{"formula": "CsCr2S2F", "sg": "P4/mmm", "xc": "r2SCAN+rVV10", "volume [Å³ per atom]": 21.1}
{"formula": "SrMnHf2O6", "sg": "Pmc21", "xc": "r2SCAN+U", "volume [Å³ per atom]": 13.1}
{"formula": "PtSnSe4", "sg": "C2/m", "case": "no spin", "xc": "r2SCAN+rVV10", "volume [Å³ per atom]": 24.2}
{"formula": "LaPtSi", "sg": "I41md", "xc": "PBE", "volume [Å³ per atom]": 22.4}
{"formula": "MgWO4", "sg": "C2", "xc": "PBE", "volume [Å³ per atom]": 27.3, "lab value": "MgWO4 (P2/c): volume 10.98 Å³/atom (diffraction)"}
{"formula": "zircon-type ZrSiO4", "xc": "HSE06", "volume [Å³ per atom]": 10.9, "lab value": "volume 10.97 Å³/atom (diffraction)"}
{"formula": "RbLiBe2As2", "sg": "P-3m1", "xc": "r2SCAN", "volume [Å³ per atom]": 19.7}
{"formula": "SrC2O2N2", "sg": "P21/c", "xc": "r2SCAN+rVV10", "volume [Å³ per atom]": 11.7}
{"formula": "BaAl2Se4", "sg": "I422", "xc": "HSEsol", "volume [Å³ per atom]": 28.0}
{"formula": "Sb2Te2S", "sg": "P-3m1", "xc": "r2SCAN+rVV10", "volume [Å³ per atom]": 30.2}
{"formula": "matlockite-type BaHBr", "xc": "PBE", "volume [Å³ per atom]": 25.8, "lab value": "volume 25.30 Å³/atom (diffraction)"}
{"formula": "SrMo2O7", "sg": "Fmm2", "xc": "r2SCAN", "volume [Å³ per atom]": 12.7}
{"formula": "In2ZrI6", "sg": "I4/m", "xc": "optB86b-vdW", "volume [Å³ per atom]": 38.6}
{"formula": "Fe3F8", "sg": "C2/m", "xc": "r2SCAN+U+rVV10", "volume [Å³ per atom]": 12.7}
{"formula": "Cs3Ag3Bi2", "sg": "P-3m1", "xc": "r2SCAN+rVV10", "volume [Å³ per atom]": 40.2}
{"formula": "CeNi2Sb2", "sg": "P4/nmm", "xc": "r2SCAN", "volume [Å³ per atom]": 19.9}
{"formula": "Cs2AgI3", "sg": "Cmc21", "xc": "PBE", "volume [Å³ per atom]": 52.8, "lab value": "Cs2AgI3 (Pnma): volume 45.63 Å³/atom (diffraction)"}
{"formula": "CsCuS", "sg": "P63/mmc", "xc": "r2SCAN+rVV10", "volume [Å³ per atom]": 24.8}
{"formula": "Mg4CdS5", "sg": "P3m1", "xc": "HSEsol", "volume [Å³ per atom]": 18.6}
{"formula": "Mg2AlCr3O8", "sg": "R-3m", "xc": "r2SCAN", "volume [Å³ per atom]": 10.1}
{"formula": "Co2SeCl2", "sg": "I-4m2", "xc": "r2SCAN", "volume [Å³ per atom]": 23.5}
{"formula": "Lu2Pt2In", "sg": "P4/mbm", "xc": "r2SCAN", "volume [Å³ per atom]": 20.8}
{"formula": "Ba4MnO5", "sg": "Cmc21", "xc": "r2SCAN+U", "volume [Å³ per atom]": 19.8}
{"formula": "InAlP2", "sg": "I-42d", "xc": "r2SCAN+rVV10", "volume [Å³ per atom]": 22.8}
{"formula": "Mn3PtN antiperovskite", "xc": "PBE", "volume [Å³ per atom]": 12.0, "lab value": "volume 12.53 Å³/atom (diffraction)"}
{"formula": "ZrCuP", "sg": "Pnma", "xc": "r2SCAN", "volume [Å³ per atom]": 14.9}
{"formula": "MnNi2Be2", "sg": "P4/mmm", "xc": "r2SCAN", "volume [Å³ per atom]": 9.8}
{"formula": "Cs10Pd3Pt2", "sg": "Immm", "xc": "PBE", "volume [Å³ per atom]": 49.4}
{"formula": "CsFeO(SeO3)", "sg": "P21", "xc": "PBE", "volume [Å³ per atom]": 23.4}
{"formula": "Sr2Mn2BiAs3", "sg": "Pmmn", "xc": "r2SCAN", "volume [Å³ per atom]": 25.0}
{"formula": "vacancy-ordered double perovskite Cs2RuBr6", "xc": "r2SCAN+rVV10", "volume [Å³ per atom]": 32.8}
{"formula": "BaCo2Se4", "sg": "I4/m", "xc": "r2SCAN+rVV10", "volume [Å³ per atom]": 23.7}